Task: estimate the HSE result for ZnSeO4 (zinc selenate) in I-4, No. 82.
Answer: computed energy gap 5.3 eV

Q: What does G0W0 with spin-orbit coupling give for ZnInSbTe in Pmn21?
A: The computed energy gap is 0.9 eV.

Q: What does GGA-PBEsol give for NbSbO5 in Cc, No. 9?
A: The mean atomic volume is 12 Å^3/atom.

Task: estimate the r²SCAN result for AgBiCr4O14 in I4, No. 79.
Answer: mean atomic volume 15 Å^3/atom
In the lab, it shows a volume of 14.67 Å³/atom (diffraction).

Q: What does r²SCAN give for Li3EuNb20O31N in P1, No. 1?
A: The enthalpy of formation is -2.5 eV per atom.

Q: What does r²SCAN give for K3Li4Ba4Zn4GaF24 in R3m, No. 160?
A: The magnetic moment per atom is 0.0 μ_B/atom.

Q: What does r²SCAN+rVV10 give for KCa7GaSn6Te7O42 in P3, No. 143?
A: The density ρ is 5.16 g/cm^3, the energy relative to competing phases is 43 meV/atom and the cohesion energy is 4.76 eV per atom.

Task: estimate the r²SCAN result for MnCo5Pt4 in C2/m, No. 12.
Answer: modulus of rigidity 66 GPa and modulus of elasticity in tension 178 GPa

Task: estimate the r²SCAN result for NiV11O18 in P1, No. 1.
Answer: density ρ 5.06 g/cm^3, energy relative to competing phases 24 meV/atom, cohesion energy 6.13 eV per atom and electronic density of states at the Fermi level N(EF) 0.31 per eV per atom

Task: estimate the r²SCAN result for GdLu2H3O3 in Imm2, No. 44.
Answer: mean atomic volume 12 Å^3/atom

Q: What does r²SCAN give for ordered CdSe0.75S0.25 in Pmn2_1, No. 31?
A: The magnetic moment per atom is 0.0 μ_B/atom.

Q: What does r²SCAN give for YSc5N6 in C2/m?
A: The magnetic moment per atom is 0.0 μ_B/atom.